formula  symmetry  functional  result  lab value
Co₂La₆Sr₃N₉  #139  r²SCAN  maximum local moment m_max 1.70 μB; saturation magnetic polarisation J_s 0.00 T; absolute value of the spin polarization at E_F 0.0 %; magnetic energy difference ΔE = E_other − E_FM (lowest-energy other order) -189 meV per magnetic atom  -
GaScBi₂O₆  #6  r2SCAN+rVV10  ΔH_f -2.1 eV/atom  -
Co₂Mn₂O₈H₃  #1  r2SCAN+rVV10  ρ 5.17 g/cc; energy relative to competing phases 31 meV/atom; cohesive energy per atom 4.65 eV/atom  -
Fe₁₃Pr₆Ge  #140  r²SCAN  ΔH_f -0.1 eV/atom  -
BiBO₃  #146  r2SCAN+rVV10  volume 13 Å³/atom  BiBO3 (P21/c): volume = 13.07 Å³/atom (diffraction)
AuAgBr₄  #15  r2SCAN+rVV10  theoretical energy gap 0.6 eV  -
Cs3SbS3  R3c  HSEsol  total magnetic moment per atom 0.0 μ_B/atom  -
InMnAg₂  #225  r²SCAN  volume 18 Å³/atom  -
CrB₄  #58  r²SCAN  B_0 282 GPa  bulk modulus = 232 GPa
LuLiRb₂Sb₂  #72  HSE06  theoretical min. direct gap 1.75 eV  -
Cd₆Ag₂Pt₉Ba₂  #166  r²SCAN  total magnetic moment per atom 0.0 μ_B/atom  -
Nb₂Hf₄N₅  #166  r²SCAN  ΔH_f -1.6 eV/atom  -
Mn₃KO₆  #40  r²SCAN  ΔH_f -2.1 eV/atom  -
ZrSrF₅  #15  r²SCAN  maximum local moment m_max 0.31 μB; saturation magnetic polarisation J_s 0.00 T; magnetic energy difference ΔE = E_other − E_FM (lowest-energy other order) -58 meV per magnetic atom  -
Li2Ga  Cmcm  PBE  elastic shear modulus 28 GPa; Young's modulus 65 GPa  -
Rb2KTaSe4  Cmc21  r²SCAN  theoretical min. direct gap 2.49 eV  -